DFT results

Formula & Symmetry & System & experimental value & Method & Remark & Result \\
\hline
ordered GaAs$_{0.75}$Sb$_{0.25}$ & Amm2 & - & - & PBEsol & doubtful & shear modulus (Hill average) 37.75 GPa; Young's modulus (Hill average) 94.58 GPa; Poisson's ratio (Hill average) 0.253; Vickers hardness (empirical estimate) 5.700 GPa; longitudinal speed of sound in a polycrystal 4.606 km/s; transverse speed of sound in a polycrystal 2.650 km/s \\
ordered Al$_{0.5}$In$_{0.5}$N & P3m1 & - & Al0.5In0.5N (alloy, wurtzite, P63mc): optical gap = 2.56 eV (film, sputtered on sapphire, degenerate n-type 10^20-10^21 cm-3, Burstein-Moss shifted) & GW (G0W0@PBE) & - & calculated band gap 1.91 eV \\
NbVO$_{4}$ & Cmmm & -4.5% uniaxial deformation along [100] & - & BLYP & - & net magnetic moment 0.32 μB/atom \\
Fe2Co3Ni3 & P-4m2 & - & - & PW91 & - & net magnetic moment 1.53 μB/atom \\
Ga$_{4}$Au$_{3}$Ba & P4/mmm & - & - & PET-OMat-S (machine-learned potential) & - & lowest optical phonon at the zone centre (negative if imaginary) 43.92 cm⁻¹ \\
aurous bromide & F$\bar{4}$3m & - & AuBr (I41/amd): volume = 27.85 Å³/atom (diffraction) & LDA & - & volume 27.9 Å³/atom \\
ferroelectric lithium metaniobate & R3c & +0.8% uniaxial deformation along [11$\bar{2}$0] & unstrained LiNbO3 (R3c): band gap = 4.0 eV (approximate) & HSE06 & - & calculated band gap 4.87 eV \\
YCs$_{2}$AsSe & P$\bar{6}$m2 & +1.6% uniaxial deformation along [11$\bar{2}$0] & - & PBE & - & volume 48.1 Å³/atom \\
Ti$_{2}$Ba$_{3}$O$_{7}$ & Fmm2 & (001) biaxial strain, ε = +1% & - & PBEsol & - & lattice constant a 5.703 Å; lattice constant b 21.30 Å; lattice constant c 5.624 Å; density 6.027 g/cm³; mean distance to the nearest neighbour 2.133 Å; shortest distance from Ti to its first shell of neighbours 1.911 Å \\
VTaCN & P31m & -0.75% uniaxial deformation along [11$\bar{2}$0] & - & r2SCAN & - & volume 10.0 Å³/atom \\
hcp palladium & P6$_{3}$/mmc & - & - & PBE & doubtful & density of states at the Fermi level 2.636 states/eV per atom \\
CaSrSi & Pnma & (001) biaxial strain, ε = +1% & - & r2SCAN & - & hole mass (harmonic mean over directions) 0.494 m_e; energy relative to the unstrained cell 1.153 meV/atom; mean in-plane stress, positive in tension 0.645 GPa \\
CuAu-type In$_{0.5}$Ga$_{0.5}$As & - & +3% uniaxial deformation along [110] & - & LDA & doubtful: it includes the strain energy of another functional's geometry & energy relative to the unstrained cell 7.089 meV/atom \\
PtNi3Si4 & Pm & -1% biaxial strain in the (001) plane & - & GFN1-xTB (tight binding) & doubtful: it relaxed to a cell whose proportions differ from the given one's by over 8% & energy relative to the unstrained cell 0.987 meV/atom; mean in-plane stress, positive in tension -1.005 GPa \\
Ga2AlAs3 & Imm2 & - & - & SevenNet-l3i5 (machine-learned potential) & - & shear modulus (Hill average) 29.27 GPa; Young's modulus (Hill average) 75.79 GPa \\
tetragonal perovskite lead(II) titanate & - & -0.8% uniaxial deformation along [001] & unstrained PbTiO3 (P4mm): volume = 12.63 Å³/atom (diffraction) & PW91 & - & volume 13.9 Å³/atom \\
SiGa & I$\bar{4}$m2 & - & - & PBEsol & - & density of states within about 0.2 eV of the Fermi level 0.433 states/eV per atom; mean Fermi velocity 11.47 10⁵ m/s \\
ordered Sn$_{0.25}$Si$_{0.75}$O$_{2}$ & Pmm2 & - & - & MACE-MPA-0 (machine-learned potential) & - & volume 9.2 Å³/atom \\
SnBaCs$_{2}$I$_{6}$ & P4/m & (001) biaxial strain, ε = +1% & - & PBEsol & - & energy relative to the unstrained cell 0.888 meV/atom; mean in-plane stress, positive in tension 0.288 GPa \\
ordered Sn$_{1.5}$Ge$_{2.5}$C & Imm2 & (001) biaxial strain, ε = +3% & - & PBE & - & energy relative to the unstrained cell 12.81 meV/atom; mean in-plane stress, positive in tension 3.045 GPa \\
Co$_{3}$Mn & Pm$\bar{3}$m & in the TiCo$_{3}$ lattice & - & PBE & - & calculated band gap 0.00 eV \\
lanthanum mononitride & P6$_{3}$mc & in the AcN lattice & - & r2SCAN & - & mean distance to the nearest neighbour 2.506 Å; mean distance from the La site to its 4 nearest neighbours 2.542 Å \\
H$_{2}$CdO$_{2}$ & Cm & +1% uniaxial deformation along [100] & - & HSE06@PBE & - & calculated smallest direct gap 3.310 eV \\
cinnabar CdTe & P3121 & - & CdTe (F-43m): band gap = 1.44 eV & HSE06@PBE & - & calculated band gap 0.84 eV \\